Q: What does PBE give for ordered Hf₀.₂₅Zr₀.₇₅O₂ [P4̄m2, tetragonal] (+2.25% (100) biaxial strain)?
A: The lattice parameter c is 10.77 Å, the theoretical density is 6.814 g/cm3, the average nearest-neighbor distance is 2.065 Å, the minimum distance from O to its nearest neighbors is 2.046 Å, the first-shell O bond distance (max.) is 2.094 Å and the εzz (z normal to the (100) plane) is -1.722 %.

Q: What does PBEsol give for CaAgGaSb₂ (calcium silver gallium antimonide) [P3m1, trigonal] (-1% (101̄0) biaxial strain)?
A: The lattice parameter c is 7.287 Å, the theoretical density is 5.899 g/cm3, the average nearest-neighbor distance is 2.795 Å, the minimum distance from Ga to its nearest neighbors is 2.677 Å, the first-shell Ga bond distance (max.) is 2.818 Å and the εzz (z normal to the (101̄0) plane) is 1.395 %.

Task: estimate the PBE result for As2 S2 Sn1 Ti1 [Imm2, orthorhombic] (remark: doubtful).
Answer: lattice parameter c 13.65 Å

Q: What does PBE give for Ag₂CeAs₂ (silver cerium arsenide) [P3̄m1, trigonal] (-1.5% (101̄0) biaxial strain)?
A: The lattice parameter c is 6.728 Å, the theoretical density is 7.638 g/cm3, the average nearest-neighbor distance is 2.728 Å, the minimum distance from As to its nearest neighbors is 2.678 Å, the first-shell As bond distance (max.) is 2.951 Å and the εzz (z normal to the (101̄0) plane) is 1.230 %.

Task: estimate the PBEsol result for Hf1 Sb2 Sr1 Te2 [P4mm, tetragonal] (-1.5% (100) biaxial strain).
Answer: lattice parameter c 9.139 Å, theoretical density 7.776 g/cm3, average nearest-neighbor distance 3.034 Å, minimum distance from Sr to its nearest neighbors 3.237 Å, first-shell Sr bond distance (max.) 3.473 Å and εzz (z normal to the (100) plane) 1.655 %

Task: estimate the PBE+D3(BJ) result for CuGaO₂ (copper gallium oxide) [P4mm, tetragonal] (remark: doubtful).
Answer: lattice parameter c 3.185 Å

Task: estimate the PBE result for Cl1 Cu3 S3 Te1 [R3m, rhombohedral] (-2.4% (101̄0) biaxial strain).
Answer: lattice parameter c 10.09 Å, theoretical density 4.652 g/cm3, average nearest-neighbor distance 2.312 Å, first-shell Cl bond distance (max.) 2.477 Å and εzz (z normal to the (101̄0) plane) 2.179 %
In the lab, unstrained Cl1 Cu3 S3 Te1 (R3m) shows a = 7.361, c = 10.401 Å (293 K, diffraction).

Q: What does rev-vdW-DF2 give for SnZnS₂ (tin zinc sulfide) [R3m, rhombohedral] (+1.2% (0001) biaxial strain) (remark: doubtful)?
A: The lattice parameter c is 23.12 Å and the εzz (z normal to the (0001) plane) is -0.555 %.

Task: estimate the PBE result for BaFe₂HfO₆ (barium iron hafnium oxide) [R3, rhombohedral] (-2% (101̄0) biaxial strain).
Answer: lattice parameter c 14.27 Å, theoretical density 7.028 g/cm3, average nearest-neighbor distance 2.025 Å, minimum distance from O to its nearest neighbors 1.917 Å, first-shell O bond distance (max.) 2.305 Å and εzz (z normal to the (101̄0) plane) 1.484 %

Task: estimate the PBEsol result for cristobalite-type BAsO₄ (-1.5% (110) biaxial strain).
Answer: lattice parameter c 6.711 Å, theoretical density 3.640 g/cm3, average nearest-neighbor distance 1.511 Å, minimum distance from O to its nearest neighbors 1.471 Å, first-shell O bond distance (max.) 1.471 Å and εzz (z normal to the (110) plane) 1.000 %
In experiments on unstrained BAsO4 (H0_7, I-4), a = 4.468, c = 6.81 Å. In experiments on unstrained BAsO4 (I-4), the density is 3.64 g/cm³.

Task: estimate the LDA result for B1 Ga1 P1 Sb1 [P3m1, trigonal] (-0.8% (101̄0) biaxial strain).
Answer: lattice parameter c 6.174 Å, theoretical density 5.269 g/cm3, average nearest-neighbor distance 2.125 Å, minimum distance from Sb to its nearest neighbors 2.273 Å, first-shell Sb bond distance (max.) 2.281 Å and εzz (z normal to the (101̄0) plane) 0.327 %

Q: What does PBEsol give for Sr₂NiCoO₆ (strontium nickel cobalt oxide) [P4/mmm, tetragonal] (-1.2% (100) biaxial strain)?
A: The lattice parameter c is 3.777 Å, the theoretical density is 6.060 g/cm3, the average nearest-neighbor distance is 2.024 Å, the minimum distance from Ni to its nearest neighbors is 1.889 Å, the first-shell Ni bond distance (max.) is 1.892 Å and the εzz (z normal to the (100) plane) is 0.991 %.